Computed values

Task: estimate the revPBE result for ordered In0.5Ga0.5S (R3m, No. 160).
Answer: calculated minimum direct band gap 1.031 eV

Q: What does GW (G₀W₀@PBE) give for gallium mononitride (P6_3/mmc, No. 194)?
A: The calculated minimum direct band gap is 2.150 eV.
Measurements on GaN (wurtzite, P63mc) find a band gap of 3.4 eV (at Γ).

Task: estimate the HSE06@PBE result for SnSi3O8 (P3) (-3% biaxial strain in the (0001) plane).
Answer: calculated minimum direct band gap 5.402 eV

Task: estimate the r²SCAN+rVV10 result for MoSeTe (R3m, No. 160).
Answer: calculated minimum direct band gap 1.433 eV

Q: What does r²SCAN+D3(BJ) give for ordered W0.5Mo0.5S0.75Se1.25 (Cm, No. 8) (+2% biaxial strain in the (100) plane)?
A: The calculated minimum direct band gap is 1.254 eV.

Task: estimate the GW (G₀W₀@PBE) result for ordered Hf0.5Zr0.5O2 (Cmmm, No. 65) (+1.6% uniaxial strain along [001], other dimensions held).
Answer: calculated minimum direct band gap 5.196 eV

Q: What does PBE0@PBE give for lanthanum orthoniobate (P-4m2, No. 115)?
A: The calculated minimum direct band gap is 4.691 eV.
When LaNbO4 (monoclinic fergusonite, C2/c) is measured, the band gap is 4.35 eV (powder, UV-vis diffuse reflectance).

Task: estimate the HSE06 result for Al3As2Sb (I-4m2).
Answer: calculated minimum direct band gap 1.889 eV

Task: estimate the HSE06@PBE result for MgZn2O3 (magnesium zinc oxide) (Imm2, No. 44) (+3% biaxial strain in the (001) plane).
Answer: calculated minimum direct band gap 3.058 eV
Experimentally, MgZn2O3 (alloy, P63mc) has a band gap of 3.99 eV (film, optical transmission).

Task: estimate the PBE result for Pb2ZrTiO6 (Amm2).
Answer: calculated minimum direct band gap 2.259 eV

Task: estimate the PBE0@PBE result for beta-tritin tetranitride.
Answer: calculated minimum direct band gap 1.972 eV
Experiment gives Sn3N4 (γ, spinel, Fd-3m) a band gap of 1.6 eV (direct, approximate).

Task: estimate the LDA result for a freestanding sheet of bismuth sulphide.
Answer: calculated minimum direct band gap 1.417 eV

Q: What does PW91 give for a freestanding sheet of GeSb2Se4 (remark: doubtful: the gap is so narrow that the bands may be crossed or inverted)?
A: The calculated minimum direct band gap is 0.374 eV.

Q: What does HSE06@PBE give for ε-gallium monoselenide (-1.2% uniaxial strain along [11-20])?
A: The calculated minimum direct band gap is 1.646 eV.
In experiments on unstrained GaSe (ε, P-6m2), the smallest direct gap is 2.03 eV (single crystal, optical absorption).

Task: estimate the WC result for ordered Ba0.5Sr0.5ZrO3 (Fm-3m, No. 225) (on the lattice of BaSrTi2O6).
Answer: calculated minimum direct band gap 3.377 eV

Task: estimate the PBE0 result for ordered In0.5Ga0.5P0.5As0.5 (P3m1, No. 156).
Answer: calculated minimum direct band gap 1.049 eV